formula	symmetry	case	measured	theory	result
tetragonal Ti4NbCu3	P4/mmm	-	-	LDA	DOS near EF (about ±0.2 eV) 1.338 states/eV per atom; spin polarization near the Fermi level 0.68 %; highest spin magnetic moment among all atomic sites 0.637 μB
orthorhombic HfNb3Mo2Ge4	Amm2	-	-	r2SCAN	DOS near EF (about ±0.2 eV) 0.518 states/eV per atom
tetragonal NbPd2Al	P4/mmm	-	-	r2SCAN	DOS near EF (about ±0.2 eV) 0.587 states/eV per atom; avg. Fermi velocity vF 4.960 10⁵ m/s; modulus of rigidity (Hill average) 77.69 GPa; E_VRH 205.3 GPa; elastic stiffness c11 290.2 GPa; elastic stiffness c12 118.9 GPa
cubic Pt7Co	Fm-3m	-	-	r2SCAN	DOS near EF (about ±0.2 eV) 0.983 states/eV per atom; spin polarization near the Fermi level -14.41 %; highest spin magnetic moment among all atomic sites 2.356 μB
trigonal InAl2N2As	P3m1	at the lattice parameters of InAl2N2P	-	MS1	DOS near EF (about ±0.2 eV) 0.090 states/eV per atom
monoclinic Ti2W5	C2/m	-	-	HSE06	DOS near EF (about ±0.2 eV) 0.628 states/eV per atom
TaAgCu	P4/nmm	-1.5% uniaxial strain along [100]	-	SCAN	DOS near EF (about ±0.2 eV) 0.372 states/eV per atom
hexagonal Ti6CoNi	P-6m2	-	-	PBEsol	DOS near EF (about ±0.2 eV) 1.408 states/eV per atom
rhombohedral Ti3Nb3Pb2	R32	-	-	WC	DOS near EF (about ±0.2 eV) 1.627 states/eV per atom; highest spin magnetic moment among all atomic sites 0.001 μB
anti-CdI2-type dititanium monoxide	-	under uniaxial strain of +1% in the [0001] direction, other dimensions fixed	-	revTPSS	DOS near EF (about ±0.2 eV) 0.364 states/eV per atom; avg. Fermi velocity vF 3.907 10⁵ m/s
B19 TiAu	Pmma	at 5 GPa	TiAu (Pmma): ordered moment 0.15 μB (for Ti, at 2 K, by neutron diffraction, on a polycrystal)	r2SCAN	DOS near EF (about ±0.2 eV) 0.650 states/eV per atom; avg. Fermi velocity vF 3.940 10⁵ m/s; spin polarization near the Fermi level 28.04 %; highest spin magnetic moment among all atomic sites 0.861 μB
Sc4RuCo	P4/mmm	+1% biaxial strain in the (001) plane	-	PBEsol	DOS near EF (about ±0.2 eV) 0.732 states/eV per atom; spin polarization near the Fermi level -2.41 %; highest spin magnetic moment among all atomic sites 0.701 μB; elastic strain energy 2.065 meV per atom; average in-plane stress (tensile positive) 1.681 GPa